Calculated properties

Formula & Symmetry & Case & Theory & Remark & Result & experimental value \\
\hline
scandium tantalum oxide ScTaO$_{4}$ & Pnc2 & - & DFT-HSE06 & - & cell volume per atom 11.7 Å³/atom & - \\
Pd3Sn & Fm-3m & on the lattice of Ni3Sn & OFR2 & - & computed band gap 0.00 eV & - \\
Hg4Cu3 & I4/mmm & - & HISS & doubtful: it relaxed to a cell whose proportions differ from the given one's by over 8% & electronic DOS in a window of about ±0.2 eV centered on the Fermi energy 0.204 states/eV per atom & - \\
Ti6Cd2C & Fm-3m & - & DFT-r2SCAN & - & magnetic moment per atom 0.37 μ_B/atom & - \\
MnAl6 & Cmcm & - & PET-OMAD-S (machine-learned potential) & - & cell volume per atom 15.0 Å³/atom & - \\
POI$_{3}$ & Pmn2$_{1}$ & uniaxial [001] strain of +1% & r2SCAN+D3(BJ) & - & cell volume per atom 38.0 Å³/atom & - \\
TcCuF6 & R-3 & +1.5% biaxial strain in the (0001) plane & DFT-r2SCAN & - & a-axis length 4.992 angstrom; lattice parameter c 13.75 angstrom; calculated density 4.625 g/cm^3; mean nearest-neighbour distance 1.931 angstrom; shortest F–neighbor distance in the first coordination shell 1.914 angstrom; first-shell F bond distance (max.) 2.047 angstrom & - \\
BeCu2GeS4 & I-4 & - & rev-vdW-DF2 & - & cell volume per atom 17.3 Å³/atom & - \\
CO2 & Pa-3 & at 1 GPa & PET-OMAD-S+D3(BJ) (machine-learned potential) & - & cell volume per atom 13.2 Å³/atom & CO2 (Pa-3) at ambient pressure: volume 14.82 Å³/atom (150 K, diffraction) \\
Ac2SeTeCl2 & P-3m1 & - & DFT-PBEsol & - & electron effective mass 0.31 m_e & - \\
intermetallic AuZn$_{2}$Pb & P4/mmm & - & DFT-HSE06 & - & electronic DOS in a window of about ±0.2 eV centered on the Fermi energy 0.300 states/eV per atom; ⟨v$_{F}$⟩ 12.06 10⁵ m/s & - \\
ScGa$_{2}$Sb$_{3}$As$_{6}$ & P3m1 & - & DFT (LDA) & - & electronic DOS in a window of about ±0.4 eV centered on the Fermi energy 0.346 states/eV per atom & - \\
Sc3Al3WO12 & R3 & - & DFT-r2SCAN & doubtful & hole eff. mass (directional harmonic avg.) 6.486 m_e & - \\
scandium bismuth sulfide ScBiS$_{3}$ & R3c & -1% isotropic strain within the (0001) plane & DFT-PBEsol & - & E$_{strained}$ − E$_{unstrained}$ 1.587 meV per atom; ⟨σ$_{∥}$⟩ (tension positive) -1.052 GPa & - \\
strontium magnesium telluride Sr$_{2}$MgTe$_{3}$ & P$\bar{3}$m1 & P3m1 site ordering, fraction of unlike pairs = 33% & DFT (LDA) & doubtful: it includes the strain energy of another functional's geometry & total energy with respect to the P$\bar{3}$m1 configuration with 33% unlike-atom pairs -0.010 meV per atom & - \\
Ti$_{4}$SnSiC$_{2}$ & P$\bar{6}$m2 & - & DFT-PBEsol & - & enthalpy of formation -0.85 eV/atom & - \\